hcp manganese (P6_3/mmc) by BEEF-vdW → atomic volume 10.8 Å³ per atom [experiment: Mn (I-43m): volume 12.20 Å³/atom (diffraction)]